Computed values

K3CoGe4 (Pmmn, orthorhombic) by DFT-PBE → highest spin magnetic moment among all atomic sites 0.600 μ_B
HfV3S4O4 (Cmmm) by DFT-PBE (remark: doubtful) → highest spin magnetic moment among all atomic sites 1.226 μ_B
tetragonal rutile VO2, magnetic moments reversed on every other (001) plane by DFT-PBE (remark: doubtful) → highest spin magnetic moment among all atomic sites 0.000 μ_B
Li2MnN2 (P-3m1), +0.75% uniaxial strain along [1-100] by LAK → highest spin magnetic moment among all atomic sites 3.109 μ_B, strain energy per atom 0.382 meV per atom, uniaxial stress (+ tensile, − compressive) 2.255 GPa
Ca2FeO3Cl, atomically thin sheet, in-plane strain: +2%, biaxial by DFT-r2SCAN → highest spin magnetic moment among all atomic sites 3.971 μ_B
NbTi3Se8 (P-4m2, tetragonal), at p = 1 GPa by DFT-PBEsol → highest spin magnetic moment among all atomic sites 0.576 μ_B
SrMn2As2 (P-3m1, trigonal), magnetic moments reversed on every other (11-20) plane by DFT (LDA) → highest spin magnetic moment among all atomic sites 3.314 μ_B; vs measured: SrMn2As2 (trigonal CaAl2Si2-type, P-3m1): ordered moment 3.6 μB (for Mn, neutron diffraction)
TiRuO4 (Pmn2_1, orthorhombic), -0.75% axial strain in the [001] direction by DFT-PBEsol → highest spin magnetic moment among all atomic sites 0.038 μ_B, strain energy per atom 0.219 meV per atom, uniaxial stress (+ tensile, − compressive) -0.769 GPa